Simulation summary

| crystal | symmetry | case | experiment | method | remark | result |
|---|---|---|---|---|---|---|
| ordered Mg0.5Cd0.5Te | R3m, #160 | - | - | DFT (PBEsol) | without LO-TO splitting | highest zone-center phonon 249 cm⁻¹ |
| Cd4SSe3 | Cm | - | - | PET-MAD-S 1.6 (machine-learned potential) | - | formation energy -0.78 eV per atom |
| InAlN2 | P3m1 | +3% uniaxial strain along [0001] | Al0.5In0.5N (alloy, wurtzite, P63mc): optical gap 2.56 eV (film, sputtered on sapphire, degenerate n-type 10^20-10^21 cm-3, Burstein-Moss shifted) | PBE+SOC | - | theoretical band gap 0.61 eV |
| Pb3C2Ge | Pm, #6 | - | - | PET-OMat-S (machine-learned potential) | - | volume 23.5 Å³ per atom |
| As | Imma | at 2 GPa | As (R-3m) at ambient pressure: volume 21.53 Å³/atom (diffraction) | PBE+D3(BJ) | - | volume 20.0 Å³ per atom |
| Fe2P-type Pt2Ge | - | +2.25% [1-100] uniaxial strain | - | DFT (PBEsol) | - | density of states within about 0.2 eV of the Fermi level 0.217 states/eV per atom |
| LaMnZn2 | P4/mmm | spins alternating (110) planes | - | PW91 | - | magnetic moment 0.00 μB per atom |
| TaVO5 | P2/m, #10 | - | - | MS2 | doubtful | electron effective mass 0.74 electron masses |
| AlBN2 | P3m1, #156 | +2.4% [0001] uniaxial strain | - | PBE0@PBE | - | theoretical band gap 5.89 eV |
| ordered InTe0.5Se0.5 | R3m, #160 | - | - | vdW-DF-C09 | - | lowest optical phonon at the zone centre (negative if imaginary) 33.24 cm⁻¹ |
| defect chalcopyrite HgGa2Se4 | I-4 | -1% biaxial strain in the (110) plane | - | DFT (PBEsol) | - | hole mass (harmonic mean over directions) 0.208 m_e; energy relative to the unstrained cell 1.358 meV/atom; mean in-plane stress, positive in tension -0.766 GPa |
| Ni2CuSn | Ama2, #40 | biaxially strained by +2.4% in the (001) plane | - | PET-MAD-S 1.6 (machine-learned potential) | - | energy relative to the unstrained cell 11.98 meV/atom; mean in-plane stress, positive in tension 6.059 GPa |
| beta-quartz silicon(IV) oxide | - | +3% [1-100] uniaxial strain | SiO2 (P3221): optical gap 8.5 eV (the onset of absorption, not the exciton's peak, at 80 K, by optical absorption, on a single crystal) | PBE0@PBE | - | theoretical band gap 8.22 eV |
| η-Cu2In | P63/mmc | - | a = 4.294, c = 5.233 Å (powder X-ray diffraction) | DFT (PBE) | - | density 8.609 g/cm³; mean distance to the nearest neighbour 2.619 Å; lattice constant a 4.477 Å; lattice constant c 5.375 Å; mean distance from the Cu site to its first shell of neighbours 2.838 Å |
| DyRh3C | Pm-3m, #221 | - | - | DFT (PBEsol) | - | density 11.48 g/cm³; mean distance to the nearest neighbour 2.230 Å; lattice constant a 4.120 Å; mean distance from the Dy site to its 12 nearest neighbours 2.913 Å |
| beryllium dichloride | Fm-3m, #225 | - | - | HSE06@PBE | - | theoretical smallest direct gap 3.177 eV |
| ordered Hg0.2Zn0.8S | R3m, #160 | - | - | Stillinger-Weber (force field) | - | elastic constant C44 21.05 GPa; Poisson's ratio (Hill average) 0.364; longitudinal speed of sound in a polycrystal 4.742 km/s; transverse speed of sound in a polycrystal 2.191 km/s; elastic Debye temperature 267.1 K |
| ordered InGa0.5Al0.5O3 | Cm, #8 | - | - | DFT (PBEsol) | - | density 6.266 g/cm³; mean distance to the nearest neighbour 1.946 Å; lattice constant a 11.22 Å; lattice constant b 3.099 Å; lattice constant c 6.644 Å; β of the conventional cell 104.3 ° |
| ordered CdSe0.25Te0.75 | R3m, #160 | biaxially strained by +1% in the (10-10) plane | - | PET-OMat-S (machine-learned potential) | - | volume 35.1 Å³ per atom |
| InAl2P3 | P3m1, #156 | - | - | GW (G0W0@PBE) | - | theoretical band gap 1.86 eV |
| ordered Sr0.5Ca0.5Cd2Bi2 | P2/m, #10 | biaxially strained by +3% in the (001) plane | - | PBE+D3(BJ) | doubtful: the average over energy may be far from the value at the Fermi level itself, and can even change the other way | density of states within about 0.2 eV of the Fermi level 0.050 states/eV per atom |
| HfNi4As2 | P42/mnm, #136 | - | - | DFT (PBE) | - | largest spin moment on one atom 0.000 μB |
| HgZn5SeTe5 | P3m1, #156 | - | - | DFT (PBEsol) | - | density 6.151 g/cm³; mean distance to the nearest neighbour 2.602 Å; lattice constant a 4.278 Å; lattice constant c 21.20 Å; mean distance from the Hg site to its 4 nearest neighbours 2.759 Å |
| Cs4Mn3CoF12 | R-3m, #166 | - | - | PBE+U | - | largest spin moment on one atom 4.660 μB |